At the DFT (r2SCAN) level, ordered W₀.₅Mo₀.₅N (P6₃/mmc, no. 194) shows a mean atomic volume of 10.0 Å³/atom.
According to WC, ordered Sc₀.₅In₀.₅N (C2/m, no. 12) (+1.6% biaxial strain parallel to (001)) has a hole effective mass mh* harmonically averaged over directions of 0.546 m₀.
At the DFT (PBE) level, Hf3ZrO8 (I-42m) shows a mean atomic volume of 11.3 Å³/atom.
According to DFT (PBEsol), Mg₂AlTaO₆ (Fm-3m, no. 225) has a calculated density of 5.390 g cm⁻³, a mean nearest-neighbour distance of 2.018 Å, a unit cell dimension a of 7.574 Å and a mean Mg-site bond distance (CN = 12) of 2.678 Å.
At the SevenNet-l3i5 (machine-learned potential) level, CaPbSn2O6 (Pmm2) (remark: without LO-TO splitting) shows a highest optical phonon frequency at Γ of 711 cm^-1.
According to DFT (r2SCAN), RuMn₃Se₈ (R-3, no. 148) has a net magnetization of 0.26 Bohr magnetons per atom.
According to MACE-MPA-0 (machine-learned potential), EuZn₂CSe (P3m1, no. 156) has a GH of 35.52 GPa, a modulus of elasticity (Hill average) of 92.23 GPa, an elastic constant C11 of 119.9 GPa, an elastic constant C12 of 49.00 GPa, an elastic constant C13 of 55.87 GPa and an elastic constant C33 of 125.4 GPa.
According to WC, Tl₂HgBiF₆ (Fm-3m, no. 225) (remark: doubtful: it includes the strain energy of another functional's geometry) has an E_f of -1.67 eV atom⁻¹.
According to PBE+D3(BJ), β-Si₃N₄ ((11-20) plane strained biaxially by +2.25%, remaining dimensions unchanged) has an electron effective mass of 0.50 m₀. Experiment gives Si3N4 (amorphous) an electron mass of 0.5 m_e (film, approximate value).
According to DFT-LDA, fluorite-type NiSi₂ (ε_[001] = -2.4%, uniaxial) (remark: without LO-TO splitting) has a highest optical phonon frequency at Γ of 363 cm^-1.
At the hybrid DFT (HSE06) level, arsenopyrite FeAsS ((001) plane strained biaxially by -2.25%, remaining dimensions unchanged) (remark: doubtful: the k-points may have missed a band edge, or a crossing of bands) shows a calculated minimum direct band gap of 1.851 eV. In the lab, unstrained FeAsS (P21/c) shows a band gap of 0.78 eV.
At the DFT (r2SCAN) level, Sn₃HgSe₄ (R-3m, no. 166) shows an E_f of -0.34 eV atom⁻¹.
According to DFT (PBE), Mo₄Mn₂Ru₇ (R-3m, no. 166) has a unit cell dimension a of 5.084 Å and a cell length c of 26.31 Å.
According to DFT (PBEsol), Mg2Pb3S4Se (Imm2) (+1% biaxial strain in the (001) plane) has a mean atomic volume of 23.5 Å³/atom.
At the vdW-DF-C09 level, CrTaO₄ (I4₁md, no. 109) ((110) plane strained biaxially by +2.4%, remaining dimensions unchanged) shows a max. atomic spin moment ms of 2.731 Bohr magnetons.
According to DFT (PBEsol), Tl3SbS3 (R3m) (remark: doubtful) has an εs of 25.4.
At the MACE-MPA-0 (machine-learned potential) level, Mn6IrNiN2 (P4/mmm) (at 10 GPa) shows a mean atomic volume of 10.2 Å³/atom.
At the PBE+U level, iron åkermanite (Ca₂FeSi₂O₇) shows a net magnetization of 0.00 Bohr magnetons per atom.
According to PW91, Rh has a mean atomic volume of 14.2 Å³/atom. In the lab, Rh (Fm-3m) shows a volume of 13.75 Å³/atom (diffraction).
According to DFT (PBEsol), ordered Hf₀.₅Zr₀.₅N (P4/mmm, no. 123) (+2% biaxial strain parallel to (100)) has a cell length c of 4.616 Å, a calculated density of 10.41 g cm⁻³, a mean nearest-neighbour distance of 2.268 Å, a d_min(N–first shell) of 2.268 Å, a longest N bond length in the first coordination shell of 2.308 Å and an out-of-plane strain normal to (100) of -1.304 %.
According to SevenNet-0 (machine-learned potential), Co₂PAs₂Cl (P2₁, no. 4) ([001], [010] shear strain component = +2.4%) has a strain energy of 1.289 meV/atom and a τ of 1.142 GPa.
At the PET-OMat-S (machine-learned potential) level, TiPtRu₂Si₄ (Pm, no. 6) (external pressure of 10 GPa) shows a mean atomic volume of 13.8 Å³/atom.
According to DFT (r2SCAN), ordered Ta₀.₇₅Nb₀.₂₅C (C2/m, no. 12) (ε_[001] = +1%, uniaxial) has a longest Nb bond length in the first coordination shell of 2.263 Å and an average strain perpendicular to the loading direction of -0.240 %.
According to PET-OMAD-S+D3(BJ) (machine-learned potential), RbMg₂AsSe (I-4m2, no. 119) (-1.5% biaxial strain parallel to (001)) has a lowest optical phonon frequency at Γ (imaginary shown as negative) of 25.07 cm^-1.
At the DFT (r2SCAN) level, TiVO₄ (I-4m2, no. 119) (starting structure Pmn2_1) (remark: doubtful: it includes the strain energy of another functional's geometry) shows an E_f of -2.96 eV atom⁻¹.
According to DFT (r2SCAN), betaII-Li₂FeSiO₄ has a calculated E_CBM − E_VBM over the mesh k-points only (may exceed the true Eg, taken as 0 if below 0.1 eV) of 1.07 eV.
According to DFT (PBEsol), CoPt2Ni (R-3m) has a calculated Eg of 0.00 eV.
At the r²SCAN+D3(BJ) level, ordered In₀.₅Ga₀.₅P₀.₅As₀.₅ (R3m, no. 160) (-0.5% biaxial strain parallel to (0001)) shows a strain energy of 0.662 meV/atom and an average in-plane stress (tensile positive) of -0.765 GPa.
According to BLYP, Al₂NP (R-3m, no. 166) has an average DOS within approximately ±0.2 eV of the Fermi level of 0.191 states/eV per atom and an average Fermi velocity of 7.761 10⁵ m/s.
At the DFT (r2SCAN) level, RhPtCo₃Al₁₀ (Pm, no. 6) shows an E_f of -0.51 eV atom⁻¹.
At the DFT (PBE) level, a two-dimensional crystal of Hf₃SnS₈ (keeping the SnPt₃S₈ lattice) shows a VBM depth below vacuum of 6.52 eV.
According to DFT (PBE), Ge2Sb2Te5 (Cm) (-2% biaxial strain in the (001) plane) has a mean atomic volume of 31.2 Å³/atom.